First-principles data

With HSE06, we obtain for ScAgCu2F8 in I-4 (+1.2% biaxial strain in the (001) plane) a relative change in the (001) interplanar spacing of -1.837 %.

When Mn2YbGe2 (I4/mmm) is measured, the ordered moment is 3.03 μB (for Mn, at 10 K, by neutron diffraction, on a powder). With r²SCAN, we obtain for Mn2YbGe2 in I4/mmm ((001) in-plane biaxial strain of +0.8%) (remark: not the ground state; 4f moments left out) an average DOS within approximately ±0.2 eV of the Fermi level of 0.386 states/eV per atom, a spin polarisation in the vicinity of the Fermi level of 2.65 %, a largest on-site spin moment of 3.853 μ_B, an E_strain of 0.770 meV/atom and a half-trace of the in-plane stress tensor (compression negative) of 0.988 GPa.

With HSE06, we obtain for ordered Cd0.8Zn0.2Se in I-4 ((001) in-plane biaxial strain of -1.2%) a calculated minimum direct band gap of 1.607 eV, a hole effective mass (harmonic mean over directions) of 0.276 m_0, an E_strain of 1.503 meV/atom and a half-trace of the in-plane stress tensor (compression negative) of -0.638 GPa.

Calculations on NiPdPtCr in P2/m ((010) in-plane biaxial strain of +1.6%) with PBEsol yield a volume per atom of 13.6 Å³ per atom.

With SOGGA, we obtain for AuNi3O in Pm-3m a volume per atom of 11.0 Å³ per atom.

With SevenNet-0 (machine-learned potential), we obtain for Hf2AgCuK2Te6 in Amm2 a volume per atom of 30.8 Å³ per atom.

Calculations on Ga2Al4IrCe in P4/mmm (under an applied pressure of 3 GPa) with r2SCAN-L yield a volume per atom of 17.8 Å³ per atom.

With MS-B86bl, we obtain for CuNi4In in P-6m2 (remark: doubtful: it includes the strain energy of another functional's geometry) a formation energy of 0.13 eV/atom.

With PBEsol+U, we obtain for NiMnSe2O8 in P-3m1 (remark: not the ground state) a largest on-site spin moment of 4.725 μ_B.

Calculations on AlZnTi in P6_3/mmc (ε_[1-100] = -1%, uniaxial) with LDA (remark: doubtful) yield an average DOS within approximately ±0.2 eV of the Fermi level of 0.504 states/eV per atom.

Calculations on FeCdC2O6 in R-3 (FM state) with PBEsol yield a net magnetic moment μ of 0.40 μB/atom.

With PET-MAD-S 1.6 (machine-learned potential), we obtain for Cd4GeSiO8 in P2/m ((010) in-plane biaxial strain of +2.4%) a volume per atom of 11.5 Å³ per atom.

With PBEsol, we obtain for CdAuSc in P4/mmm a formation energy of -0.53 eV/atom.

With HSE12s, we obtain for PbFeBa2O6 in Fm-3m (under an applied pressure of 9 GPa) (remark: not the ground state) a net magnetic moment μ of 0.40 μB/atom.

With PBEsol, we obtain for AlNiTlF6 in P312 a CBM effective mass of 4.86 m_0.

Calculations on SnCo4Nb8Sb3 in Cm with r2SCAN+SOC yield an average DOS within approximately ±0.4 eV of the Fermi level of 0.709 states/eV per atom.

With r²SCAN, we obtain for TiAg3 in Fm-3m an optical reflectance for 589 nm light of 43.14 %, an index of refraction at 589 nm of 2.764, an absorption index k at 589 nm of 2.297, an index of refraction at 193 nm of 1.167 and an absorption index k at 193 nm of 2.084.

With HSE06, we obtain for MnTbSb2 in P4/nmm ((001) in-plane biaxial strain of -1.2%) an average DOS within approximately ±0.2 eV of the Fermi level of 0.315 states/eV per atom, a spin polarisation in the vicinity of the Fermi level of 16.93 % and a largest on-site spin moment of 6.159 μ_B.

With PBEsol, we obtain for Ni6BBi2 in Fm-3m a compression modulus of 157 GPa.

With r2SCAN+rVV10, we obtain for Mn6Te5S in R3 (ε_[11-20] = +1.6%, uniaxial) a net magnetic moment μ of 0.00 μB/atom.

Calculations on CoRh8 in I4/mmm (under an applied pressure of 4 GPa) with r²SCAN (remark: doubtful: two programs disagree under PBEsol) yield a largest on-site spin moment of 2.061 μ_B.

Calculations on scheelite-type lutetium orthovanadate (ε_[100] = +1.6%, uniaxial) with r²SCAN yield an E_strain of 1.411 meV/atom and a uniaxial stress (tension positive) of 2.769 GPa.

With HSE06, we obtain for ZnK2GeSe4 in P4/nbm a ρ_calc of 4.096 g cm⁻³, an average nearest-neighbor distance of 2.625 angstrom, a lattice parameter along the a axis of 8.094 angstrom, a unit cell dimension c of 6.585 angstrom and a mean distance between the potassium site and the 10 closest atoms of 3.433 angstrom.

Calculations on HgZn5Se3Te3 in P3m1 with HSE06 yield a calculated electronic band gap of 1.22 eV.

Calculations on Ga2CoTi6 in P-62m with LDA yield an average DOS within approximately ±0.2 eV of the Fermi level of 1.359 states/eV per atom.

With HSE06, we obtain for ZnMnZr2 in P4/mmm (under an applied pressure of 7.5 GPa) a volume per atom of 16.4 Å³ per atom.

When unstrained AgAlSe2 (I-42d) is measured, the band gap is 2.5 eV. With AM05, we obtain for silver aluminum selenide in P-4m2 (+3% biaxial strain in (001), no Poisson relaxation) a calculated minimum direct band gap of 0.561 eV.

With r²SCAN, we obtain for Al3B4N7 in R3m (+1% uniaxial strain along [11-20]) a unit cell dimension c of 48.20 angstrom, a ρ_calc of 3.338 g cm⁻³, an average nearest-neighbor distance of 1.615 angstrom, a shortest bond length from B to its first coordination sphere of 1.519 angstrom, a longest center-to-vertex distance in the B coordination polyhedron of 1.724 angstrom and a mean transverse strain ε_trans of -0.222 %.

With r²SCAN, we obtain for GaIn3Ag4Ba2 in P-4m2 (ε_[110] = -1%, uniaxial) a lattice parameter along the a axis of 4.787 angstrom, a unit cell dimension c of 11.44 angstrom, a ρ_calc of 7.099 g cm⁻³, an average nearest-neighbor distance of 2.959 angstrom, a shortest bond length from Ba to its first coordination sphere of 3.631 angstrom and a longest center-to-vertex distance in the Ba coordination polyhedron of 3.765 angstrom.

Calculations on ordered Hg0.25Zn0.75S in R3m with GAM yield a hole effective mass (harmonic mean over directions) of 0.507 m_0.

With PET-MAD-S 1.6 (machine-learned potential), we obtain for HgMg2Se2Te in Cmc2_1 a volume per atom of 29.5 Å³ per atom.

With r²SCAN, we obtain for Cd2OSe in I-42d a volume per atom of 21.8 Å³ per atom.